{"compound": "ScZrN2", "space_group": "P4/mmm", "system": "(110) surface", "method": "r²SCAN", "vacuum work function [eV]": 2.04}
{"compound": "La-Au-Pb compound LaAuPb3", "space_group": "I4mm, tetragonal", "method": "r²SCAN", "magnetic moment [μB per atom]": 0.00}
{"compound": "GaZn8LiSe2S8", "space_group": "P2/m, monoclinic", "method": "r²SCAN+rVV10", "shear elastic modulus [GPa]": 26, "Young's modulus [GPa]": 67}
{"compound": "tantalum indium carbide Ta2InC", "space_group": "P63/mmc, hexagonal", "system": "(0001) face", "method": "RPBE", "DFT-RPBE CO adsorption energy [eV]": -0.01}
{"compound": "RhAs11S12Br12", "space_group": "P1", "system": "(30-1) surface", "method": "r²SCAN+rVV10", "surface energy [J m⁻²]": 0.22}
{"compound": "h-RuZrAs (11-21)", "method": "r²SCAN", "surface energy [J m⁻²]": 1.47}
{"compound": "LaBaNaSiO5", "space_group": "Ima2, orthorhombic", "method": "r²SCAN", "bulk elastic modulus [GPa]": 81}
{"compound": "Sc-Pt compound ScPt3", "space_group": "P63/mmc, hexagonal", "method": "r²SCAN", "ρ [g/cm³]": 16.45, "formation energy ΔE_cp relative to the most competing phases [meV atom⁻¹]": 76, "cohesive energy [eV per atom]": 6.31, "DOS at E_F [per eV per atom]": 0.84}
{"compound": "ZnSeO3", "space_group": "Pnma", "lab value": "ZnSeO3 (Pbca): volume = 13.40 Å³/atom (diffraction)", "method": "r²SCAN", "atomic volume [Å³/atom]": 11.5}
{"compound": "magnesium nickel oxide MgNi4O8", "space_group": "R-3m, rhombohedral", "method": "r²SCAN+U", "largest atom-resolved magnetic moment [μB]": 1.70, "saturation magnetization [T]": 0.00, "energy advantage of parallel spin alignment over the best alternative arrangement [meV per magnetic atom]": -5}
{"compound": "HfThSc3CN4", "space_group": "C2/m, monoclinic", "method": "r²SCAN", "bulk elastic modulus [GPa]": 179}
{"compound": "palladium platinum scandium oxide PdPt3Sc4O14", "space_group": "C2/m, monoclinic", "method": "r²SCAN", "bulk elastic modulus [GPa]": 213}